Calculated properties

crystal  space group  method  remark  result  expt.
CoRu₂Ga₂Al  P4/mmm, #123  r2SCAN  -  largest atomic moment 0.87 μB; magnetisation 0.00 T; size of the spin polarisation at Fermi level 0.0 %; lead of parallel spins over the best other order -26 meV per magnetic atom  -
Ba₂MnCl₆  R3̄, #148  r²SCAN+U  -  largest atomic moment 4.46 μB; magnetisation 0.00 T; lead of parallel spins over the best other order -1 meV per magnetic atom  -
Mn₂PtGa₂  R3̄m, #166  r²SCAN+rVV10  -  largest atomic moment 3.77 μB; magnetisation 0.00 T; size of the spin polarisation at Fermi level 0.0 %; lead of parallel spins over the best other order -133 meV per magnetic atom  -
FeTlAs  Pmm2, #25  r²SCAN+rVV10  -  largest atomic moment 2.85 μB; magnetisation 0.00 T; size of the spin polarisation at Fermi level 0.0 %; lead of parallel spins over the best other order -156 meV per magnetic atom  -
MnPd3H  Pm-3m  r2SCAN  -  largest atomic moment 4.28 μB; magnetisation 0.86 T; size of the spin polarisation at Fermi level 28 %; lead of parallel spins over the best other order 12 meV per magnetic atom  -
CaMnF₃  Pm3̄m, #221  r²SCAN+U  -  largest atomic moment 5.31 μB; magnetisation 0.00 T; lead of parallel spins over the best other order -64 meV per magnetic atom  -
CdCl2-type NiCl2  R-3m  r²SCAN+U+rVV10  -  largest atomic moment 1.67 μB; magnetisation 0.00 T; lead of parallel spins over the best other order -1 meV per magnetic atom  ordered moment = 2.11 μB (for Ni)
Cs₂CrO₃  C2/c, #15  r²SCAN+U  the magnetic order is undecided  largest atomic moment 1.59 μB; magnetisation 0.20 T; lead of parallel spins over the best other order 0.0 meV per magnetic atom  -
CsNbI₃  P6₃/mmc, #194  PBE  -  largest atomic moment 1.39 μB; magnetisation 0.11 T  -
MoIBr2  Cmcm  HSE06  -  largest atomic moment 2.07 μB; magnetisation 0.00 T; lead of parallel spins over the best other order -262 meV per magnetic atom  -
GdMg₄Rh₅  P4/m, #83  r2SCAN  -  largest atomic moment 7.02 μB; magnetisation 0.52 T; size of the spin polarisation at Fermi level 1 %; lead of parallel spins over the best other order 2 meV per magnetic atom  -
FeRhF₆  R3̄, #148  r²SCAN+U  -  largest atomic moment 4.06 μB; magnetisation 0.60 T; lead of parallel spins over the best other order 3.7 meV per magnetic atom  -
AuTcCl₆  P1̄, #2  r2SCAN  -  largest atomic moment 1.81 μB; magnetisation 0.00 T; lead of parallel spins over the best other order -8 meV per magnetic atom  -
Mn₃WO₆  R3, #146  r²SCAN+U+rVV10  -  largest atomic moment 4.17 μB; magnetisation 0.51 T; lead of parallel spins over the best other order -35 meV per magnetic atom  ordered moment = 4.2 μB (Ni3TeO6-type, for Mn, 5 K, neutron powder diffraction)
Mn₄AsCl₅  C2/m, #12  r²SCAN+U+rVV10  -  largest atomic moment 4.46 μB; magnetisation 0.00 T; lead of parallel spins over the best other order -47 meV per magnetic atom  -
Gd₈C₃S₆  P3̄1m, #162  PBE  -  largest atomic moment 6.88 μB; magnetisation 0.89 T; lead of parallel spins over the best other order -5 meV per magnetic atom  -